Calculated properties

Mn2Zn2N in I4/mmm
functional: DFT (PBE)
volume: 12.0 Å3/atom

BaCoN in Pnma, #62
functional: r2SCAN meta-GGA
volume: 20.8 Å3/atom

VF₂ in P3̄m1, #164
functional: r2SCAN+U
volume: 12.8 Å3/atom
expt.: VF2 (P42/mnm): volume 12.44 Å³/atom (diffraction)

Mg2CoH5 in I4mm
functional: r2SCAN meta-GGA
volume: 8.0 Å3/atom

Cs₃AuF₆ in C2/m, #12
functional: r2SCAN meta-GGA
volume: 23.2 Å3/atom

Ba₂InBSe₅ in P2/m, #10
functional: DFT (PBE)
volume: 32.1 Å3/atom

CsMnVSe₄ in I4̄, #82
functional: r2SCAN meta-GGA
volume: 31.7 Å3/atom

LaAlN₂ in P2₁/c, #14
functional: r2SCAN meta-GGA
volume: 14.7 Å3/atom

CsAu₄Sn₂ in Cmme, #67
functional: r2SCAN meta-GGA
volume: 29.8 Å3/atom

RbMnTi2O6 in C2/m
functional: r2SCAN+U+rVV10
volume: 13.7 Å3/atom

AgI in P6₃/mmc, #194
functional: r2SCAN+D4
volume: 34.9 Å3/atom
expt.: AgI (P6mm): volume 34.45 Å³/atom (diffraction)

LiFe₂Cr₃O₈ in R3̄m, #166
functional: r2SCAN meta-GGA
volume: 10.0 Å3/atom